First-principles data

crystal	space group	lab value	functional	remark	result
Au2 Ge2 La1	I4/mmm	a = 4.422, c = 10.45 Å (ThCr2Si2-type tetragonal, 300 K, powder XRD)	vdW-DF2	-	lattice constant a 4.788 Å; lattice constant c 10.582 Å
scheelite lutetium lithium fluoride	-	a = 5.123, c = 10.52 Å (single crystal)	B3LYP	-	lattice constant a 5.164 Å; lattice constant c 10.641 Å
α-trimagnesium diantimonide	-	a = 4.54, c = 7.23 Å (trigonal)	revPBE	-	lattice constant a 4.633 Å; lattice constant c 7.320 Å
Na3Li(SO4)2·6H2O	R3c	a = 8.44, c = 30.19 Å	r²SCAN0	-	lattice constant a 8.340 Å; lattice constant c 29.896 Å
vysotskite (palladium monosulfide)	P4_2/m	a = 6.441, c = 6.619 Å (295 K, powder X-ray diffraction)	MS2	-	lattice constant a 6.455 Å; lattice constant c 6.643 Å
monoclinic molybdenum(IV) oxide	P2_1/c	a = 4.86, c = 2.79 Å (distorted rutile, rutile-type subcell of distorted structure, on the paper's own axes)	AM05	-	lattice constant a 5.532 Å; lattice constant b 4.856 Å; lattice constant c 5.616 Å; cell angle β 120.39 degrees
Ni3Ti-type HfPd3	-	a = 5.595, c = 9.192 Å (DO24)	LAK	-	lattice constant a 5.725 Å; lattice constant c 9.382 Å
chromous fluoride	P2_1/c	a = 3.505 Å (diffraction cell quoted from ICSD 31827, on the paper's own axes)	r²SCAN+D4	-	lattice constant a 3.565 Å; lattice constant b 4.641 Å; lattice constant c 5.496 Å; cell angle β 121.92 degrees
strontium gallate	P2_1/c	-	B3LYP	-	lattice constant a 8.479 Å; lattice constant b 9.112 Å; lattice constant c 10.823 Å; cell angle β 94.21 degrees
Cd2 Eu1 P2	P-3m1	a = 4.325, c = 7.177 Å (trigonal CaAl2Si2-type, 298 K, XRD)	r²SCAN+D4	-	lattice constant a 4.319 Å; lattice constant c 7.075 Å
C54-titanium disilicide	-	a = 4.8, b = 8.268, c = 8.552 Å (diffraction, on the paper's own axes)	HSE06+D3	-	lattice constant a 4.691 Å; lattice constant b 8.057 Å; lattice constant c 8.363 Å
LiYF4	I41/a	a = 5.168, c = 10.736 Å (scheelite, single crystal)	rVV10	-	lattice constant a 5.192 Å; lattice constant c 10.827 Å
Cl1 F6 Na3 Sn2	R-3c	a = 5.741, c = 43.503 Å (296 K, X-ray diffraction)	BLYP	-	lattice constant a 5.888 Å; lattice constant c 46.869 Å
caesium thiocyanate	Pnma	a = 7.978, b = 6.332, c = 8.332 Å (diffraction, on the paper's own axes)	RPBE	it relaxed far from the starting structure	lattice constant a 8.632 Å; lattice constant b 7.603 Å; lattice constant c 9.051 Å
cubic rubidium tetrahydridoborate	F-43m	-	DFT-r2SCAN	-	lattice constant a 6.941 Å
sperrylite (platinum diarsenide)	-	a = 5.97 Å (cP12)	revPBE	-	lattice constant a 6.084 Å
silicon(IV) iodide	Pa-3	a = 12.01 Å (cubic)	revPBE+D3	-	lattice constant a 11.660 Å
Ni3S2	R32	a = 5.738, c = 7.126 Å (X-ray powder diffraction)	RPBE	-	lattice constant a 5.778 Å; lattice constant c 7.216 Å
layered perovskite lanthanum dititanate	P2_1	a = 7.81, b = 5.55, c = 13.02 Å (X-ray diffraction, on the paper's own axes)	DFT-PBE	-	lattice constant a 7.787 Å; lattice constant b 5.608 Å; lattice constant c 13.254 Å; cell angle β 98.50 degrees
As1 Br1 Hg3 S4	P6_3mc	a = 7.43, c = 9.364 Å (hexagonal)	DFT-PBE	-	lattice constant a 7.562 Å; lattice constant c 10.272 Å
Ge2 Hf3	P4/mbm	a = 7.06, c = 3.72 Å (U3Si2 type)	rVV10	-	lattice constant a 7.209 Å; lattice constant c 3.707 Å
Bi1 Ge1 Rb1 S4	P2_1/c	-	RPBE	it relaxed far from the starting structure	lattice constant a 6.953 Å; lattice constant b 7.567 Å; lattice constant c 18.785 Å; cell angle β 106.41 degrees
β-Ti3Au	Pm-3n	a = 5.097 Å (A15)	DFT-PBE	-	lattice constant a 5.109 Å
Ba1 Sn5	P6/mmm	a = 5.368, c = 7.097 Å (hexagonal, AlB2-derived variant, 300 K, powder x-ray diffraction with Si internal standard)	SCAN	-	lattice constant a 5.391 Å; lattice constant c 7.132 Å